Calculated properties

Q: What does hybrid DFT (HSE06) give for C3Si in Pmma ((001) plane strained biaxially by +3%)?
A: The lattice constant a is 2.873 Å, the lattice constant b is 2.884 Å, the lattice constant c is 8.004 Å, the density is 3.211 g/cm³, the mean distance to the nearest neighbour is 1.716 Å and the shortest distance from C to its first shell of neighbours is 1.672 Å.

Task: estimate the DFT (r2SCAN) result for NiIn2O4 in Fd-3m (no spin).
Answer: density of states within about 0.4 eV of the Fermi level 0.923 states/eV per atom and energy relative to the ferromagnetic start 1088 meV per Ni atom

Task: estimate the HSE12 result for W2TiS2Se4 in P3m1 (under uniaxial strain of -3.6% in the [11-20] direction).
Answer: calculated band gap 0.00 eV

Q: What does DFT-PBEsol give for Mg4Co2NiZn in R-3m?
A: The lowest optical phonon at the zone centre (negative if imaginary) is 99.57 cm⁻¹.

Q: What does CHGNet 0.3.0 (machine-learned potential) give for Ag8Li in P-3m1 (under uniaxial strain of -0.75% in the [0001] direction)?
A: The energy relative to the unstrained cell is 0.184 meV/atom and the uniaxial stress, positive in tension is -0.421 GPa.

Task: estimate the DFT (r2SCAN) result for Gd2Rh3Al in R-3m.
Answer: lowest optical phonon at the zone centre (negative if imaginary) 77.40 cm⁻¹

Q: What does evGW0@r²SCAN give for C2N2S3 in Pnma (under 2 GPa)?
A: The calculated band gap is 4.96 eV.

Task: estimate the PET-OMAD-S (machine-learned potential) result for LuRuZn4 in F-43m.
Answer: longitudinal speed of sound in a polycrystal 4.534 km/s, transverse speed of sound in a polycrystal 2.409 km/s and elastic Debye temperature 327.5 K

Task: estimate the HSE06+D3 result for CH6BF4N3 in R3m (under 6 GPa).
Answer: volume 7.4 Å³/atom
When CH6BF4N3 (R3m) at ambient pressure is measured, the volume is 9.73 Å³/atom (diffraction).

Task: estimate the DFT (r2SCAN) result for BeMn3Te4 in P-4m2 (under uniaxial strain of +0.75% in the [110] direction).
Answer: volume 29.3 Å³/atom

Task: estimate the DFT (r2SCAN) result for Hf3Ru4Zn in R-3m.
Answer: formation energy -0.66 eV/atom

Q: What does PBEsol+DMFT give for TiVMo2O6 in R3 (-1% uniaxial strain along [0001])?
A: The largest lasting moment of a d shell in the paramagnet is 1.534 μB and the largest instantaneous moment of a d shell is 2.126 μB.

Q: What does PET-OMAD-S (machine-learned potential) give for LiBC in P63/mmc?
A: The formation energy is -0.39 eV/atom.

Task: estimate the WC result for Mn2FePtPd2 in P4mm (remark: not the ground state).
Answer: calculated band gap 0.00 eV

Task: estimate the rVV10 result for C4MnNTe5 in C2/c.
Answer: density 4.689 g/cm³, mean distance to the nearest neighbour 1.734 Å, lattice constant a 11.53 Å, lattice constant b 7.235 Å, lattice constant c 13.62 Å and β of the conventional cell 109.6 °

Q: What does EAM (force field) give for CoAgAl2 in Fm-3m?
A: The volume is 15.8 Å³/atom.